Calculated properties

According to DFT-r2SCAN, monoclinic Cu3 F8 Ru1 in No. 5 has a fractional change in magnetic moment per fractional change in volume of 0.01 and a bulk modulus of 47.4 GPa.
At the DFT-r2SCAN level, CeRhIn5 in P4/mmm shows a fractional change in magnetic moment per fractional change in volume of 0.65 and a bulk modulus of 73.6 GPa. Measurements on it find a bulk modulus of 82.5 GPa (tetragonal HoCoGa5 type, single crystal, 300 K, resonant ultrasound spectroscopy).
According to DFT-r2SCAN, Ti8MoBi2 in C2/m has a fractional change in magnetic moment per fractional change in volume of 3.23 and a bulk modulus of 96.8 GPa.
According to DFT-r2SCAN, orthorhombic Co2 Cr1 in No. 63 has a fractional change in magnetic moment per fractional change in volume of 2.73 and a bulk modulus of 137 GPa.
At the DFT-r2SCAN level, monoclinic As1 Sc3 Te1 in No. 11 shows a fractional change in magnetic moment per fractional change in volume of 1.24 and a bulk modulus of 74.4 GPa.
At the DFT-r2SCAN level, tetragonal Fe1 Ir1 Ti6 in No. 139 shows a fractional change in magnetic moment per fractional change in volume of 5.87 and a bulk modulus of 130 GPa.
According to DFT-r2SCAN, NdYbS3 in Cmcm (remark: 4f moments left out) has a fractional change in magnetic moment per fractional change in volume of -0.42 and a bulk modulus of 75.7 GPa.
According to DFT-r2SCAN, tetragonal B1 Co1 Ru2 Zr1 in No. 123 has a fractional change in magnetic moment per fractional change in volume of 2.46 and a bulk modulus of 223 GPa.